Calculated properties

| Compound | Space group | Case | measured | Theory | Remark | Volume [Å³/atom] |
|---|---|---|---|---|---|---|
| ditantalum nitride | P6$_{3}$/mmc, #194 | - | - | TM | - | 13 |
| Au$_{3}$NbV$_{3}$ | P6mm, #183 | - | - | r2SCAN | not the ground state; doubtful | 16 |
| Cd$_{3}$Se$_{4}$Sn | I$\bar{4}$2m, #121 | - | - | r2SCAN | - | 31 |
| Pd$_{3}$Sc$_{2}$Zr | Immm, #71 | - | - | r2SCAN | - | 19 |
| NiRh$_{2}$V | P4/mmm, #123 | - | - | HSE06 | - | 12 |
| In$_{3}$Ti$_{4}$ | P6/mmm, #191 | - | - | PBEsol | - | 19 |
| δ-gallium oxide | - | - | Ga2O3 (C2/m): volume 10.44 Å³/atom (273 K, diffraction) | r2SCAN+D3(BJ) | - | 10 |
| AlAsIn$_{3}$PSb$_{2}$ | Cm, #8 | - | - | r2SCAN | - | 29 |
| Au$_{4}$Pt | I4/m, #87 | - | - | EAM (force field) | - | 17 |
| C$_{2}$H$_{3}$HgClN | P2$_{1}$/m, #11 | - | - | r2SCAN+D3(BJ) | - | 14 |
| Ge$_{2}$SSe$_{3}$Sn$_{2}$ | R3m, #160 | - | - | PBEsol | doubtful: it relaxed to a cell whose proportions differ from the given one's by over 8% | 23 |
| Mg$_{2}$Ti | P6/mmm, #191 | - | - | BEEF-vdW | - | 20 |
| MgSe$_{2}$Zn | P$\bar{4}$m2, #115 | +0.75% isotropic strain within the (001) plane | - | mBEEF | - | 25 |
| Au$_{2}$BaSeSiTe$_{3}$ | P1, #1 | - | - | r2SCAN | - | 32 |
| Ru$_{2}$SiV | Fm$\bar{3}$m, #225 | at 5 GPa | - | r2SCAN | not the ground state | 13 |
| BGa$_{2}$In$_{2}$NP$_{4}$ | Cm, #8 | - | - | r2SCAN | - | 18 |
| AlGa$_{3}$NPSb$_{2}$ | Pm, #6 | - | - | HSE06 | - | 21 |
| BaI$_{6}$K$_{2}$Sr | R3, #146 | -1.5% isotropic strain within the (0001) plane | - | r2SCAN | - | 50 |
| LiPd2Au9 | P-3m1 | - | - | PET-OMat-S (machine-learned potential) | - | 17 |
| Mg$_{2}$STe | P3m1, #156 | at 1 GPa | - | r2SCAN | - | 27 |
| Y$_{2}$Zn$_{3}$Zr | C2/m, #12 | - | - | HSE06 | - | 21 |
| NbPt$_{2}$Zn | P4/mmm, #123 | - | - | PBEsol | - | 15 |
| IrAgCu2 | P4/mmm | at 2.5 GPa | - | HSE06 | - | 14 |
| YMnPb | P63/mmc | - | - | HISS | - | 25 |
| FeNbV$_{2}$ | Fm$\bar{3}$m, #225 | - | - | r2SCAN | - | 13 |
| Ge$_{3}$PbTi$_{8}$ | Imm2, #44 | at 7.5 GPa | - | r2SCAN | - | 16 |
| Co$_{4}$FeTi$_{3}$ | Im$\bar{3}$m, #229 | - | - | PBEsol | - | 12 |
| NiRu$_{3}$Y$_{2}$ | R$\bar{3}$m, #166 | - | - | LDA | - | 16 |
| AlAs$_{2}$Ga$_{2}$N | Cm, #8 | - | - | PBEsol | - | 18 |
| CoPd2Al3 | P-3m1 | - | - | PET-OMAD-S (machine-learned potential) | - | 13 |
| PbSe$_{5}$Sn$_{4}$ | I4/m, #87 | at 2 GPa | - | LDA | - | 25 |
| Li$_{2}$NaO$_{9}$ | Imm2, #44 | - | - | r2SCAN | - | 10 |